- CoSb3 (Im-3): vdW-DF3-opt2 lattice parameter a 9.069 Å [observed: a = 9.04 Å (skutterudite)]
- Heusler Ni2TaAl: vdW-DF2 lattice parameter a 6.093 Å [observed: a = 5.96 Å]
- spinel-type dipotassium tetracyanozincate: r²SCAN lattice parameter a 12.507 Å [observed: a = 12.54 Å (spinel)]
- YAg (#221): PBE+D3 lattice parameter a 3.592 Å [observed: a = 3.62 Å (CsCl type, 298 K)]
- Ag7AsS6 (#198): optB86b-vdW lattice parameter a 10.450 Å [observed: a = 10.475 Å (diffraction)]
- Be3Mn4Si3O12S (#218): HSE06 lattice parameter a 8.283 Å [observed: a = 8.291 Å (helvite)]
- TmPt2 (Fd-3m): BLYP lattice parameter a 7.771 Å [observed: a = 7.556 Å (MgCu2 type (C15))]
- Lu5In3 (#193): GGA-PBE lattice parameter a 8.877 Å, c lattice constant 6.393 Å
- naquite (iron monosilicide): GGA-PBEsol lattice parameter a 4.406 Å [observed: a = 4.485 Å (cubic FeSi-type)]
- disodium molybdate (#227): HSE06+D3 lattice parameter a 8.981 Å [observed: a = 9.12 Å (spinel)]
- ceria (CeO2) (Fm-3m): SCAN lattice parameter a 5.425 Å [observed: a = 5.409 Å (powder, minor phase in V-Ti-Cr-Fe alloy, XRD Rietveld refinement)]
- Mn3Sn (P63/mmc): AM05 lattice parameter a 5.350 Å, c lattice constant 4.265 Å [observed: a = 5.676, c = 4.531 Å (Powder XRD of crushed crystals)]
- strontium dinitrate (#205): GGA-PBEsol lattice parameter a 7.749 Å [observed: a = 7.83 Å (G2_1 type, cubic)]
- alpha-ThSi2-type lanthanum disilicide (#141): HSE06+D3 lattice parameter a 4.314 Å, c lattice constant 13.311 Å [observed: a = 4.322, c = 13.86 Å (α-ThSi2 type)]
- Zn2MoO4(TeO3) (#4): GGA-PBE lattice parameter a 5.210 Å, b lattice parameter 8.763 Å, c lattice constant 7.397 Å, crystallographic angle β 100.94 degrees
- elemental erbium (#194): AM05 lattice parameter a 3.526 Å, c lattice constant 5.477 Å [observed: a = 3.559, c = 5.585 Å (hcp, 297 K)]
- lead hexaferrite (#194): r²SCAN+U lattice parameter a 5.906 Å, c lattice constant 23.056 Å [observed: a = 5.78, c = 23.09 Å (diffraction)]
- RhGa3 (#136): SCAN lattice parameter a 6.444 Å, c lattice constant 6.574 Å [observed: a = 6.481, c = 6.527 Å (powder XRD)]
- indium monoantimonide: rev-vdW-DF2 lattice parameter a 6.586 Å [observed: a = 6.479 Å (298 K)]
- danburite (CaSi2B2O8): LDA lattice parameter a 7.939 Å, b lattice parameter 7.652 Å, c lattice constant 8.674 Å [observed: a = 8.047 Å (powder, 298 K, Guinier-Hagg XRD with Si standard, on the paper's own axes)]
- NiWO4 (P2/c): vdW-DF-cx lattice parameter a 4.535 Å, b lattice parameter 5.638 Å, c lattice constant 4.903 Å, crystallographic angle β 89.82 degrees [observed: a = 4.599, b = 5.664 Å (monoclinic wolframite, 300 K, powder XRD, on the paper's own axes)]
- HgIn2Te4 (#121): revPBE lattice parameter a 6.405 Å, c lattice constant 13.232 Å [observed: a = 6.186, c = 12.37 Å (defect stannite)]
- galena (lead monosulfide): optB88-vdW lattice parameter a 5.994 Å [observed: a = 5.936 Å (cubic, 299 K)]
- Re2P (#62): r²SCAN+rVV10 lattice parameter a 5.521 Å, b lattice parameter 2.938 Å, c lattice constant 10.026 Å [observed: a = 5.54, b = 2.939, c = 10.04 Å (diffraction, on the paper's own axes)]